RbCu<sub>2</sub>Br<sub>3</sub> [Cmcm, #63] | HSE | calculated band gap E<sub>g</sub>: 3.40 eV
CrTi<sub>3</sub>S<sub>6</sub> [R-3, #148] | r²SCAN | calculated band gap E<sub>g</sub>: 0.00 eV
C<sub>7</sub>H<sub>4</sub>OClF [P2<sub>1</sub>/c, #14] | HSE06+D3 | calculated band gap E<sub>g</sub>: 4.31 eV
wurtzite-stannite Cu<sub>2</sub>MnSiSe<sub>4</sub> | HSE | calculated band gap E<sub>g</sub>: 2.10 eV
Ag<sub>2</sub>Al<sub>2</sub>Te<sub>3</sub>S [C2, #5] | HSE | calculated band gap E<sub>g</sub>: 2.13 eV
NiAs-type PtSn | r²SCAN | calculated band gap E<sub>g</sub>: 0.00 eV [experiment: band gap 0 eV (B8_1, a metal, no gap)]
wurtzite-derived magnesium germanium nitride | HSE | calculated band gap E<sub>g</sub>: 4.18 eV [experiment: MgGeN2 (Pna21): band gap 4.28 eV (film, optical transmittance)]
Na2MnO3 [C2/m] | HSE | calculated band gap E<sub>g</sub>: 3.86 eV
Cu<sub>4</sub>MnSe<sub>4</sub> [I-42m, #121] | HSE | calculated band gap E<sub>g</sub>: 0.00 eV
TiPt [P4/nmm, #129], NSP calculation | r²SCAN | calculated band gap E<sub>g</sub>: 0.00 eV
Rb<sub>2</sub>KAlO<sub>3</sub> [Cmme, #67] | r²SCAN | calculated band gap E<sub>g</sub>: 3.53 eV
MgZnGe<sub>2</sub>As<sub>4</sub> [I-4, #82] | HSE | calculated band gap E<sub>g</sub>: 1.13 eV
YCuSi [P6<sub>3</sub>/mmc, #194] | r²SCAN | calculated band gap E<sub>g</sub>: 0.00 eV
CoAs<sub>2</sub>O<sub>6</sub> [P-31m, #162] | HSE | calculated band gap E<sub>g</sub>: 4.27 eV
Ba<sub>3</sub>CaN<sub>2</sub>F<sub>2</sub> [Cm, #8] | HSE | calculated band gap E<sub>g</sub>: 2.26 eV
Y<sub>3</sub>FeAl<sub>3</sub>Si<sub>2</sub> [P-62m, #189] | r²SCAN | calculated band gap E<sub>g</sub>: 0.00 eV